Ni2SiO4 in Fd-3m, spins ferromagnetic by DFT (PBEsol) → volume per atom 9.2 Å³ per atom [lab value: Ni2SiO4 (Fd-3m): volume = 9.30 Å³/atom (296 K, diffraction)]